[DFT (r2SCAN)] ScTiO in P4/nmm: V/N = 13.3 Å3/atom
[AM05] titanium dioxide in Pmmn (remark: doubtful: it relaxed to a cell whose proportions differ from the given one's by over 8%): V/N = 12.7 Å3/atom [measured: TiO2 (P42/mnm): volume 10.41 Å³/atom (diffraction)]